Calculated properties

compound, symmetry, system, theory, calculated min. direct gap [eV], observed
CuCl, -, "slab cut parallel to the (110) plane, about 9 Å thick, with I for the outermost Cl", HSE06, 2.015, -
low cristobalite (SiO2), -, "(001) slab, 7.0 Å film", HSE06, 5.261, "bulk SiO2 (P42/mnm): optical gap = 8.75 eV (single crystal, 290 K, optical absorption threshold)"
monoclinic ordered Ga0.2Al0.8As, Cm, "(010) slab, 4.0 Å film", r²SCAN, 2.408, -
hexagonal Y2SSe2, P-6m2, -, HSE06@PBE, 2.648, -
baddeleyite-type TiO2, -, "(100) slab, 9.4 Å film", HSEsol, 3.784, "bulk TiO2 (anatase, I41/amd): smallest direct gap = 3.5 eV"
monoclinic BiSb3Te6, Pm, "freestanding sheet, 1 layer", HSE06+D3(BJ), 1.257, "bulk BiSb3Te6 (alloy, R-3m): band gap = 0.17 eV (FTIR absorption edge)"
rhombohedral InGaSSe, R3m, "freestanding sheet, 4 layers", HSE06@PBE, 1.150, -
tetragonal TiSnO4, I-4m2, -, PBE, 2.645, -